We ran DFT-r2SCAN on Nd28C2O41 in P-1 and found that its ΔE$_{f}$ is -3.46 eV atom⁻¹.
We ran a fit to the RPA's screening (on r2SCAN's bands) on Tm$_{7}$P$_{3}$S$_{6}$ in P$\bar{3}$1m and found that its screening parameter μ is 1.26 Å⁻¹.
When K2MgB4N4H20 in I41/a is calculated with DFT-HSE06, the calculated lowest direct bandgap is 6.40 eV.
When Na3SeF in P4/mbm is calculated with DFT-HSE06, the calculated lowest direct bandgap is 3.29 eV and the calculated band gap in the presence of spin-orbit coupling is 3.28 eV.
When Ba10Au3I17 in P21/m (compare: mixture) is calculated with RPBE against the same mixture relaxed again, the ΔE$_{RPBE}$ vs. competing-phase mixture is 30 meV atom⁻¹.
We ran DFT-r2SCAN on Mn9Ag2Al5 in P4mm and found that its modulus of rigidity is 64 GPa and its Young's modulus of elasticity is 154 GPa.
We ran DFT-r2SCAN on SnVO$_{4}$ in C2/c and found that its atomic volume is 15.7 Å³ per atom.
When BaAg$_{2}$SiTe$_{4}$ in I$\bar{4}$2m is calculated with DFT-r2SCAN, the bulk modulus B is 35 GPa.
When NaLiO in Pnma is calculated with DFT-HSE06, the calculated VBM–CBM gap is 4.09 eV.
When KNbW6S14 in P-6 is calculated with r2SCAN+rVV10, the atomic volume is 22.8 Å³ per atom.
We ran DFT-r2SCAN on Ca$_{2}$AlPCl$_{4}$ in P$\bar{3}$m1 and found that its crystallographic density D$_{x}$ is 2.18 g/cc, its E$_{compound}$ − E$_{competing}$ phases is 161 meV atom⁻¹ and its cohesive energy per atom is 4.12 eV atom⁻¹.
We ran DFT-r2SCAN on Ta$_{3}$Ga$_{2}$C$_{2}$ in P$\bar{3}$m1 and found that its modulus of rigidity is 115 GPa and its Young's modulus of elasticity is 288 GPa.
In the lab, Mg3(PO4)2 (P21/c) shows a volume of 12.18 Å³/atom (diffraction). When sarcopside-type Mg$_{3}$(PO$_{4}$)$_{2}$ is calculated with DFT-HSE06, the atomic volume is 11.1 Å³ per atom.
We ran rev-vdW-DF2 on Pt$_{2}$Te$_{3}$ in R$\bar{3}$m and found that its net spin moment is 0.00 μB/atom.
When KTh$_{2}$Ga$_{2}$Sn$_{2}$N$_{2}$ in R$\bar{3}$m is calculated with r2SCAN+rVV10, the atomic volume is 25.6 Å³ per atom.
We ran DFT-r2SCAN on a (101)-oriented Ba$_{16}$Ga$_{6}$O surface in C2 and found that its vacuum work function is 2.14 eV.